{"compound": "eta-TiNi3", "space_group": "P63/mmc", "method": "r2SCAN", "E_form [eV/atom]": -0.5, "experimental value": "formation enthalpy -175 kJ/mol (solution calorimetry in liquid Al)"}
{"compound": "Ba4LiB3N6", "space_group": "Im-3m, no. 229", "method": "r2SCAN", "E_form [eV/atom]": -1.2}
{"compound": "VPdGe2", "space_group": "P21/m", "method": "r2SCAN", "E_form [eV/atom]": -0.2}
{"compound": "Ta2ZnN4", "space_group": "P-3m1, no. 164", "method": "r2SCAN", "E_form [eV/atom]": -0.8}
{"compound": "Mo2SrO7", "space_group": "P4/mbm, no. 127", "method": "r2SCAN", "E_form [eV/atom]": -2.4}
{"compound": "Mo2Nb2Ba3O12", "space_group": "I-42d, no. 122", "method": "PBEsol", "E_form [eV/atom]": -2.7}
{"compound": "VRuO5", "space_group": "P-1, no. 2", "method": "r²SCAN+rVV10", "E_form [eV/atom]": -1.8}
{"compound": "MgZn4Fe2O8", "space_group": "R3m", "method": "r²SCAN+U", "E_form [eV/atom]": -1.8}
{"compound": "Ga2Fe3Zr3Si", "space_group": "P-62m, no. 189", "method": "r2SCAN", "E_form [eV/atom]": -0.5}
{"compound": "TiGa3O6", "space_group": "Cmcm, no. 63", "method": "r²SCAN+U", "E_form [eV/atom]": -2.4}
{"compound": "TiPbO2", "space_group": "Cmcm, no. 63", "system": "spin polarisation off", "method": "r²SCAN+U+rVV10", "E_form [eV/atom]": -2.4}
{"compound": "Sn6SiO8", "space_group": "F-43m, no. 216", "method": "r²SCAN+rVV10", "E_form [eV/atom]": -1.7}